Computed values

[LDA] B4 magnesium oxide, +0.8% [11-20] uniaxial strain: volume = 11.7 Å³/atom; vs measured: unstrained MgO (Fm-3m): volume = 9.33 Å³/atom (298 K, diffraction)
[PBEsol] WSb2 (C2/m): volume = 21.0 Å³/atom
[SevenNet-l3i5 (machine-learned potential)] ordered W0.5Mo0.5O3 (P2_1), +1% [100] uniaxial strain: volume = 14.5 Å³/atom
[PBEsol] Ga5As3Sb2 (R3m): volume = 25.0 Å³/atom
[SCAN] RuPt2Ni (P4/mmm), -1.2% [110] uniaxial strain: volume = 13.2 Å³/atom
[PET-MAD-S 1.6 (machine-learned potential)] TaTi4C5 (R-3m), -1.5% biaxial strain parallel to (0001): volume = 10.2 Å³/atom
[PET-OMat-S (machine-learned potential)] NaLiS2 (P3m1): volume = 19.7 Å³/atom
[LDA] MnNiAl2 (P4/mmm): volume = 11.8 Å³/atom
[PBE] NbMo (Pm-3m): volume = 16.8 Å³/atom
[rev-vdW-DF2] BSb (boron antimonide) (P6_3/mmc): volume = 23.4 Å³/atom
[PET-OMat-S (machine-learned potential)] ordered Mg0.25Cd0.75Te (Cm), -1.2% biaxial strain parallel to (010): volume = 35.4 Å³/atom
[PBEsol] NiCu7 (Fm-3m), +2% biaxial strain parallel to (001): volume = 11.3 Å³/atom